Al4TaTi3 (C2) was studied in DFT-LDA (remark: doubtful: the average over energy may be far from the value at the Fermi level itself, and can even change the other way), where its density of states N(E) averaged over approximately EF ± 0.2 eV equals 0.785 states/eV per atom.

Within HSE, PbPdF6 (R-3m) (remark: doubtful: it includes the strain energy of another functional's geometry) is found to have a ΔHf of -1.78 eV/atom.

Cu4TiMg (F-43m) was studied in GGA-PBEsol, where its density of states N(E) averaged over approximately EF ± 0.2 eV equals 0.569 states/eV per atom, its VRH shear modulus G equals 63.54 GPa, its E_VRH equals 164.3 GPa, its c11 equals 198.0 GPa, its c12 equals 99.09 GPa and its c44 equals 75.16 GPa.

Within DFT-LDA, PbZr3O8 (P-43m) is found to have an atomic volume of 11.1 A^3/atom.

Te4Sb3AsCl4 (Cm) (-3% isotropic strain within the (001) plane) was studied in DD-RSH-CAM, where its computed band gap equals 1.07 eV.

MgCuInSn (P3m1) was studied in PET-MAD-S 1.6 (machine-learned potential), where its ΔHf equals -0.05 eV/atom.

ordered CeMnSi0.25Ge0.75 (I4mm) (at 10 gigapascals) was studied in MACE-MPA-0 (machine-learned potential), where its lowest zone-centre optic mode frequency (negative when imaginary) equals 69.53 cm⁻¹.

CuAu (Pmmn) was studied in GGA-PBEsol (remark: without LO-TO splitting), where its top zone-centre optical mode equals 217 cm⁻¹.

Within HSE, HfMgNa2Te4 (P2/m) is found to have a computed band gap of 0.92 eV.

Within GGA-PBEsol, VMgGe (P4/nmm) (at 6 gigapascals) is found to have a density of states N(E) averaged over approximately EF ± 0.2 eV of 0.494 states/eV per atom.

Ba2Cu2CoO2S2 (I4/mmm) (at 3 GPa) was studied in EV93, where its magnetic moment per atom equals 0.24 μ_B/atom.

Within GGA-PBEsol, GaAlMg3O6 (R3m) is found to have a lowest zone-centre optic mode frequency (negative when imaginary) of 76.74 cm⁻¹, a direction-averaged optical dielectric constant of 3.392, a n_avg (long-wavelength limit, mean over directions) of 1.842 and an optical anisotropy Δn (ne − no) of -0.005.

ordered MoS1.75Te0.25 (R3m) was studied in HSE (remark: without LO-TO splitting), where its top zone-centre optical mode equals 461 cm⁻¹.

cubic RuTe2 (at 1 gigapascals) was studied in GGA-PBEsol, where its isotropic Poisson ratio (VRH) equals 0.243, its polycrystalline P-wave velocity equals 5.252 km/s, its transverse sound velocity vt of the polycrystalline aggregate equals 3.060 km/s and its elastic Debye temperature θD equals 362.4 K.

ordered AgGaS0.5Se1.5 (R3m) was studied in optB86b-vdW (remark: doubtful: it includes the strain energy of another functional's geometry), where its ΔHf equals -0.06 eV/atom.

Within PET-OMat-S (machine-learned potential), vacancy-ordered double perovskite Cs2TeBr6 (Fm-3m) is found to have an atomic volume of 40.8 A^3/atom. In experiments on Cs2TeBr6 (Fm-3m), the volume is 35.71 Å³/atom (diffraction).